Calculated properties

According to DFT-PBEsol, tetragonal AlGa₂N₃ (#119) (in the unit cell of In₂AlN₃) has a mean distance to the nearest neighbour of 2.055 Å and a mean distance from the Ga site to its 4 nearest neighbours of 2.085 Å. At the DFT-r2SCAN level, NbIr3 (Pm-3m) shows an elastic Debye temperature of 459.4 K. At the DFT-PBEsol level, rhombohedral TiVC (#160) shows a lowest optical phonon at the zone centre (negative if imaginary) of 261.3 cm⁻¹. According to DFT-PBEsol, B32 GaLi (-3% (001) biaxial strain) has a resistivity at 300 K of 37.1 μΩ cm. According to vdW-DF2, TlSe-type thallium indium diselenide has a formation energy of -0.60 eV/atom. At the DFT-PBE level, tetragonal rhodium dioxide (#136) shows a density of states within about 0.2 eV of the Fermi level of 0.654 states/eV per atom. At the DFT-PBEsol level, tetragonal AlRu₂Nb (#123) shows an elastic constant C13 of 166.3 GPa, an elastic constant C33 of 416.1 GPa, an elastic constant C44 of 123.7 GPa, a Drude plasma energy (mean over directions) of 3.214 eV, a Drude plasma energy (in the basal plane) of 2.675 eV and a Drude plasma energy (along c) of 4.084 eV. According to PBE+D3(BJ), hexagonal H₂CdO₂ (under biaxial strain of +2% in the (0001) plane, other dimensions fixed) has a mean distance to the nearest neighbour of 1.245 Å. At the r2SCAN+D4 level, zinc-blende CdTe (F-43m) (-0.5% biaxial strain in the (110) plane) shows a hole mass (harmonic mean over directions) of 0.209 m_e, an energy relative to the unstrained cell of 0.469 meV/atom and a mean in-plane stress, positive in tension of -0.331 GPa. When unstrained CdTe (F-43m) is measured, the hole mass is 0.72 mₑ (of the heavy hole). According to HSE06@PBE, orthorhombic silicon disulfide has a calculated smallest direct gap of 4.130 eV. According to rSCAN, RbKTe (F-43m) has a bulk modulus of 13 GPa. At the PET-OMAD-S (machine-learned potential) level, trigonal AlYN₂ (#156) shows a volume of 14.1 Å³/atom.